Computed values

When hexagonal indium mononitride ((10-10) biaxial strain, ε = +1.5%) is calculated with GFN1-xTB (tight binding), the frequency of the lowest Γ-point optical mode (negative values denote imaginary frequencies) is 68.79 cm^-1. We ran DFT-PBEsol on barium indium tantalate in P4/mmm ((110) biaxial strain, ε = -1.5%) (remark: doubtful) and found that its electron effective mass is 0.44 m_e. We ran vdW-DF on HfPt2Se6 in P-3m1 (+1% uniaxial strain along [1-100]) and found that its N(E) within ~0.2 eV of EF is 0.115 states/eV per atom. We ran RPBE on AlInO6Sc2 in R3 and found that its calculated Eg (direct) is 3.438 eV. When face-centered cubic gold is calculated with DFT-r2SCAN, the volume is 18 Å^3/atom. When Au (Fm-3m) is measured, the volume is 16.88 Å³/atom (293 K, diffraction). We ran DFT-PBE on GeO4Si in C2 and found that its minimum first-shell distance around O is 1.624 Å and its maximum first-shell O–neighbour separation r_max is 1.769 Å. We ran r2SCAN+D4 on Bi2O3 in Fd-3m and found that its hole effective mass mh* harmonically averaged over directions is 2.860 m_e. When Al10NbW in P312 is calculated with SevenNet-l3i5 (machine-learned potential) (remark: without LO-TO splitting), the highest Γ-point phonon frequency is 323 cm^-1. We ran DFT-PBEsol on Cs3F12In2Li2Rb in R3m and found that its volume is 16 Å^3/atom. When caesium lead triiodide in Pnma is calculated with HSE06@PBE, the calculated Eg (direct) is 3.080 eV. When theta-aluminum(III) oxide (pressure: 7.5 GPa) is calculated with HSE06@PBE, the calculated energy band gap is 6.7 eV. Measurements on Al2O3 (θ, C2/m) at ambient pressure find a band gap of 7.4 eV. When GeHf2O8Ti in P2 (uniaxial ε_[001] = +1.5%, ε⊥ = 0) is calculated with DFT-r2SCAN, the energy difference ΔE with respect to the unstrained lattice is 1.683 meV/atom and the σ_uniaxial (tensile > 0) is 3.342 GPa. We ran PBE+U on Cd4O7V2 in Cmce and found that its length of lattice vector a is 13.05 Å, its unit-cell parameter b is 5.550 Å and its unit cell dimension c is 9.390 Å. When Ge7Si3 in R3m is calculated with DFT-r2SCAN, the hole effective mass mh* harmonically averaged over directions is 0.121 m_e. We ran DFT-r2SCAN on rock-salt YbS in Fm-3m and found that its volume is 21 Å^3/atom. As measured, it has a volume of 22.87 Å³/atom (diffraction). We ran PET-OMat-S (machine-learned potential) on Al3AsSb2 in Imm2 (remark: without LO-TO splitting) and found that its highest Γ-point phonon frequency is 333 cm^-1. We ran DFT (LDA) on AsIn2P in R3m and found that its length of lattice vector a is 4.192 Å, its unit cell dimension c is 41.05 Å, its mass density is 5.353 g/cm3 and its average nearest-neighbor distance is 2.552 Å. We ran HSE06@PBE on β-trigermanium tetranitride in P63/m ((0001) biaxial strain, ε = +1%) and found that its calculated Eg (direct) is 3.005 eV. When A15 GaNb3 in Pm-3n is calculated with r2SCAN+rVV10, the N(E) within ~0.2 eV of EF is 1.429 states/eV per atom. When CdGa4MgO8 in F-43m ((001) biaxial strain, ε = +1%) is calculated with GFN1-xTB (tight binding), the energy difference ΔE with respect to the unstrained lattice is 0.566 meV/atom and the average in-plane stress (tensile positive) is 0.784 GPa. When C2SiTi in P63mc is calculated with DFT-HSE06, the calculated Eg (direct) is 1.714 eV. When rhombohedral bismuth iron oxide in R3c ((0001) biaxial strain, ε = +1.5%) is calculated with DFT-PBEsol (remark: doubtful), the hole effective mass mh* harmonically averaged over directions is 3.441 m_e. We ran DFT-r2SCAN on alpha-elemental boron in R-3m (+0.75% [1-100] uniaxial strain) (remark: without LO-TO splitting) and found that its highest Γ-point phonon frequency is 1190 cm^-1. We ran MACE-MPA-0+D3(BJ) (machine-learned potential) on AlGaN2 in P3m1 and found that its Hill-averaged shear modulus GH is 106.8 GPa, its aggregate Young's modulus Y (VRH) is 267.2 GPa, its C11 is 335.9 GPa, its C12 is 125.1 GPa, its C13 is 78.48 GPa and its C33 is 371.1 GPa.